Simulation summary

cubic CaTiO3 [Pm-3m, cubic] | PET-MAD-S 1.6 (machine-learned potential) | volume per atom 11.4 Å^3/atom; vs experimental value: CaTiO3 (Pnma): volume = 11.18 Å³/atom (diffraction)
Hf3ZrO8 [Amm2], +3% uniaxial strain along [001] | GLLB-SC | computed band gap 7.68 eV
wurtzite InSb [P63mc] | r²SCAN+rVV10 (remark: without LO-TO splitting) | ω_max(Γ) 180 cm⁻¹; vs experimental value: InSb (F-43m): highest zone-centre phonon = 179.5 cm⁻¹ (300 K, THz-TDS and far-FTIR reflectivity)
Rb2Ge2Cl3Br3 [P-4m2] | DFT (PBEsol) | computed Eg^dir 0.347 eV
Fe2Co2N [P4/mmm, tetragonal], at 10 GPa | optB88-vdW | density of electronic states g(E) within roughly 0.2 eV on either side of the Fermi level 1.014 states/eV per atom | degree of spin polarisation around EF -19.55 % | largest local magnetic moment (spin contribution) 2.142 Bohr magnetons
SbNbCl8 [C2/m, monoclinic] | PBE+D3(BJ) | density of electronic states g(E) within roughly 0.2 eV on either side of the Fermi level 0.293 states/eV per atom
RuGe2 [Cmce, orthorhombic], +1% biaxial strain in the (001) plane | r2SCAN meta-GGA | density of electronic states g(E) within roughly 0.4 eV on either side of the Fermi level 0.548 states/eV per atom | ΔE vs. the undeformed cell 1.447 meV per atom | average in-plane stress (σxx + σyy)/2 (tensile > 0) 1.425 GPa
HgZnTe2 [R3m, rhombohedral], +2% biaxial strain in the (0001) plane | DFT (PBEsol) | lowest optical phonon frequency at Γ (imaginary shown as negative) 27.90 cm⁻¹
BaSnS2 [P2_1/c, monoclinic], +2% uniaxial strain along [010] | r²SCAN+rVV10 | volume per atom 29.2 Å^3/atom; vs experimental value: unstrained BaSnS2 (P21/c): volume = 28.57 Å³/atom (diffraction)
4H diamond (C) [P6_3/mmc, hexagonal] | WC | bulk modulus K 445 GPa; vs experimental value: C (diamond, Fd-3m): bulk modulus = 445 GPa (adiabatic)
Zr3Si3N8 [R3] | HSE06@PBE | computed band gap 3.86 eV
Ga2BP3 [P3m1, trigonal] | r2SCAN meta-GGA | mh* (harmonic average over directions) 0.246 m₀
Hg2ZnTe3 [C2, monoclinic], +1% uniaxial strain along [100] | DFT-LDA | computed Eg^dir 0.739 eV
α-GeSe | rev-vdW-DF2 | cell parameter a 11.02 Å | b 3.888 Å | lattice constant c 4.404 Å | crystallographic density Dx 5.335 g/cm³ | mean nearest-neighbour distance 2.588 Å | minimum Ge–neighbor distance d_min 2.588 Å; vs experimental value: a = 4.44, b = 3.86, c = 10.81 Å (orthorhombic layered, on the paper's own axes), density = 5.52 g/cm³ (orthorhombic)
MgPdZn2 [Fm-3m] | DFT (PBEsol) | lowest optical phonon frequency at Γ (imaginary shown as negative) 136.5 cm⁻¹
TiNbRu2 [P4/mmm, tetragonal], +2% biaxial strain in the (001) plane, other dimensions held | DFT (PBEsol) | mean nearest-neighbour distance 2.716 Å | shortest Ti–X distance (X in the first shell) 2.716 Å | maximum first-shell bond length around titanium 2.716 Å
zinc blende GeC [F-43m, cubic] | GFN1-xTB (tight binding) (remark: without LO-TO splitting) | ω_max(Γ) 600 cm⁻¹
Mo2AlC MAX phase [P63/mmc] | DFT (PBE) | crystallographic density Dx 7.172 g/cm³ | mean nearest-neighbour distance 2.287 Å | cell parameter a 3.025 Å | lattice constant c 13.49 Å | mean distance d_avg of the 3 nearest atoms from the Mo site 2.120 Å
ScTa3Fe8 [P3m1, trigonal], no spin | DFT (PBE) | volume per atom 12.8 Å^3/atom
Pb4SnSe5 [I4/mmm], -2% biaxial strain in the (001) plane | DFT (PBE) | ΔE vs. the undeformed cell 10.20 meV per atom | average in-plane stress (σxx + σyy)/2 (tensile > 0) -2.838 GPa
MgAl2N2 [R-3m, rhombohedral] | MACE-MPA-0 (machine-learned potential) | volume per atom 11.2 Å^3/atom
fcc Cu | DFT (PBEsol) | density of electronic states g(E) within roughly 0.2 eV on either side of the Fermi level 0.296 states/eV per atom | ⟨vF⟩ 10.98 10⁵ m/s | arithmetic mean of the Voigt and Reuss shear moduli 58.90 GPa | E_VRH 158.0 GPa | elastic tensor component C12 145.9 GPa | elastic tensor component C44 92.27 GPa; vs experimental value: shear modulus = 44 GPa (approximate value), Young's modulus = 117 GPa (bulk material), C12 = 121 GPa (fcc, single crystal, 298 K), C44 = 75.4 GPa (fcc)
Pt3SSe5 [P3m1, trigonal] | DFT (PBE) | density of electronic states g(E) within roughly 0.2 eV on either side of the Fermi level 0.204 states/eV per atom
Mg2CeLa [Fm-3m, cubic], +1% biaxial strain in the (001) plane, other dimensions held | DFT (PBEsol) | ⟨vF⟩ 1.096 10⁵ m/s | largest local magnetic moment (spin contribution) 0.816 Bohr magnetons | ΔE vs. the undeformed cell 1.326 meV per atom | average in-plane stress (σxx + σyy)/2 (tensile > 0) 0.756 GPa